{"formula": "tetragonal CeRuPO", "sg": "P4/nmm, tetragonal", "xc": "r²SCAN", "calculated energy band gap [eV]": 0.00, "expt.": "band gap 0 eV (a metal, no gap)"}
{"formula": "orthorhombic SrZn₂Ti₂O₇", "sg": "Imm2, orthorhombic", "xc": "r²SCAN", "calculated energy band gap [eV]": 2.93}
{"formula": "CaAg2Te2", "sg": "P-3m1", "xc": "r2SCAN+rVV10", "calculated energy band gap [eV]": 1.46}
{"formula": "tetragonal Cs₄K₂CuSi₂O₈", "sg": "P4₂/mnm, tetragonal", "xc": "r²SCAN", "calculated energy band gap [eV]": 1.60}
{"formula": "monoclinic InNb₃O₉", "sg": "P2₁, monoclinic", "xc": "r²SCAN", "calculated energy band gap [eV]": 3.28}
{"formula": "monoclinic RbNa₇Co₂O₆", "sg": "C2/m, monoclinic", "xc": "r2SCAN+U", "calculated energy band gap [eV]": 1.77}
{"formula": "andalusite-type Al₂GeO₅", "xc": "r²SCAN", "calculated energy band gap [eV]": 4.52}
{"formula": "orthorhombic Sr₂ScAlS₅", "sg": "Cmc2₁, orthorhombic", "xc": "r²SCAN", "calculated energy band gap [eV]": 2.32}
{"formula": "orthorhombic RbCrF₅", "sg": "Pmc2₁, orthorhombic", "xc": "r2SCAN+U", "calculated energy band gap [eV]": 1.31}
{"formula": "L10 AgSbTe₂", "xc": "r2SCAN+rVV10", "calculated energy band gap [eV]": 0.00, "expt.": "AgSbTe2 (Fm-3m): band gap 0.01 eV (very narrow gap, indirect)"}
{"formula": "rhombohedral Mg₄HgS₅", "sg": "R3m, rhombohedral", "xc": "r²SCAN", "calculated energy band gap [eV]": 1.72}
{"formula": "CrSnGeO6", "sg": "P42nm", "xc": "r2SCAN+U", "calculated energy band gap [eV]": 0.52}
{"formula": "tetragonal NiCoRhO₄", "sg": "P4₁22, tetragonal", "xc": "r2SCAN+U", "calculated energy band gap [eV]": 0.00}
{"formula": "Mn2TiS6", "sg": "P-3m1", "xc": "r2SCAN+rVV10", "calculated energy band gap [eV]": 0.15}
{"formula": "MnTh2N3", "sg": "Immm", "xc": "r²SCAN", "calculated energy band gap [eV]": 0.00}
{"formula": "rhombohedral BaCa₆V₄O₁₇", "sg": "R3̄m, rhombohedral", "xc": "r²SCAN", "calculated energy band gap [eV]": 2.89}